Computed values

HSE06+D3(BJ) run on hexagonal indium aluminum sulfide (InAl₃S₄) [P6₃mc] finished: V/N = 21.9 Å³ per atom
MS2 run on cubic ScHfRh₂ intermetallic [Fm-3m] finished: V/N = 16.8 Å³ per atom
GGA-PBEsol run on monoclinic CsKAg₂ZrS₄ [P2], +1.2% (010) biaxial strain finished: V/N = 27.4 Å³ per atom
r²SCAN run on tetragonal silver titanium telluride (Ag₄TiTe₄) [I-42m], -3% (110) biaxial strain finished: V/N = 28.5 Å³ per atom
MS0 run on cubic mercury magnesium selenide (HgMg₃Se₄) [P-43m] finished: V/N = 27.0 Å³ per atom
SevenNet-l3i5 (machine-learned potential) run on monoclinic sodium yttrium bismuth oxide (Na₂YBiO₄) [P2/m], under 5 GPa pressure finished: V/N = 14.0 Å³ per atom
HSE run on tetragonal PdMn₈ intermetallic [I4/mmm] finished: V/N = 10.8 Å³ per atom
MACE-MPA-0+D3(BJ) (machine-learned potential) run on seifertite (silica) finished: V/N = 7.8 Å³ per atom [experiment: SiO2 (P3221): volume = 12.56 Å³/atom (298 K, diffraction)]
r²SCAN run on orthorhombic ZnSbTe [Pmn2₁] finished: V/N = 26.7 Å³ per atom
DFT-LDA run on cubic ZrNbMoPd intermetallic [F-43m] finished: V/N = 16.6 Å³ per atom
DFT-LDA run on CuAu-ordered copper indium sulfide [P-4m2] finished: V/N = 20.2 Å³ per atom [experiment: CuInS2 (I-42d): volume = 21.20 Å³/atom (diffraction)]
r²SCAN run on tetragonal MgSnBi₂ intermetallic [I-42d] finished: V/N = 37.7 Å³ per atom